First-principles data

When tetragonal SrTiO3 (space group I4/mcm) (-1% biaxial strain in the (001) plane) is calculated with AM05+U, the volume is 12 Å³ per atom. Experimentally, unstrained SrTiO3 (I4/mcm) has a volume of 11.84 Å³/atom (diffraction).
When ScInO3 (space group I4/mcm) is calculated with LDA, the volume is 12 Å³ per atom.